According to GFN1-xTB (tight binding), orthorhombic tungsten molybdenum vanadium sulfide W₂MoVS₈ in Pmm2, #25 (+1% uniaxial strain along [001]) has an average volume per atom of 16.7 Å^3/atom. In the lab, unstrained Au (Fm-3m) shows a volume of 16.96 Å³/atom (diffraction). At the PBEsol level, fcc gold (-0.8% biaxial strain in the (001) plane) shows an average volume per atom of 16.9 Å^3/atom. In the lab, MnNi (Pm-3m) shows a volume of 13.23 Å³/atom (diffraction). At the PBEsol level, β-MnNi shows an average volume per atom of 11.8 Å^3/atom. At the LDA+U level, tetragonal strontium calcium zirconium oxide SrCaZr₂O₆ in P4/mmm, #123 shows an average volume per atom of 13.6 Å^3/atom.